Calculated properties

As measured, TiOCl (Pmmn) has a volume of 17.06 Å³/atom (diffraction).
Q: What does rVV10 give for TiOCl in Pmmn?
A: The volume is 16.4 Å3/atom.

In the lab, PdI2O6 (Pbca) shows a volume of 14.76 Å³/atom (293 K, diffraction).
Task: estimate the LAK result for orthorhombic PdI2O6 in No. 61.
Answer: volume 15.7 Å3/atom

In experiments on Si3N4 (P63/m), the volume is 10.39 Å³/atom (200 K, diffraction).
Task: estimate the PBE0 result for spinel Si3N4.
Answer: volume 8.2 Å3/atom

Experiment gives Ni3(BO3)2 (Pnnm) a volume of 9.07 Å³/atom (diffraction).
Task: estimate the GGA-PBEsol result for Ni3(BO3)2 in Pnnm.
Answer: volume 8.9 Å3/atom

Experimentally, Au2Tm (I4/mmm) has a volume of 19.69 Å³/atom (diffraction).
Task: estimate the r2SCANh result for tetragonal Au2Tm in No. 139.
Answer: volume 19.9 Å3/atom

Measurements on SnO2 (P42/mnm) find a volume of 11.97 Å³/atom (diffraction).
Task: estimate the AM05 result for rutile SnO2 in P42/mnm.
Answer: volume 12.2 Å3/atom

In experiments on Ta2C (P-3m1), the volume is 13.77 Å³/atom (293 K, diffraction).
Task: estimate the SCAN result for anti-CdI2-type Ta2C.
Answer: volume 13.6 Å3/atom

As measured, PtS (P42/mmc) has a volume of 18.36 Å³/atom (diffraction).
Q: What does r2SCAN+D3 give for PtS in P42/mmc?
A: The volume is 18.4 Å3/atom.